Q: What does rev-vdW-DF2 give for MoS2Se2W in P3m1 (m/n superlattice, m = 4, n = 4) (remark: doubtful: it includes the strain energy of another functional's geometry)?
A: The E_f is -0.79 eV/atom.

Q: What does MACE-MPA-0 (machine-learned potential) give for Mg3P2 in P-3m1?
A: The mean atomic volume is 19.6 Å³/atom.
Measurements on Mg3P2 (Pn-3m) find a volume of 20.75 Å³/atom (diffraction).

Task: estimate the PBEsol result for HfNbVTiSi8 in Amm2 (2 + 2 superlattice).
Answer: mean atomic volume 14.3 Å³/atom

Task: estimate the PBE result for Ag5CuSn2 in Pmm2.
Answer: mean atomic volume 18.7 Å³/atom

Task: estimate the rVV10 result for a freestanding sheet of GaGeSbTe4.
Answer: computed energy band gap 0.00 eV

Q: What does MACE-MPA-0 (machine-learned potential) give for Co2MoRu4W in P-6m2 (m/n superlattice, m = 2, n = 2)?
A: The E_f is 0.12 eV/atom.

Q: What does AM05 give for silver subfluoride (Ag2F) in P-3m1?
A: The mean atomic volume is 14.8 Å³/atom.
Measurements on Ag2F (P-3m1) find a volume of 14.56 Å³/atom (diffraction).

Task: estimate the AM05 result for HfN6Nb2Ti2Zr in P3m1 (m/n superlattice, m = 1, n = 1).
Answer: electronic density of states near the Fermi level (within about 0.4 eV) 0.390 states/eV per atom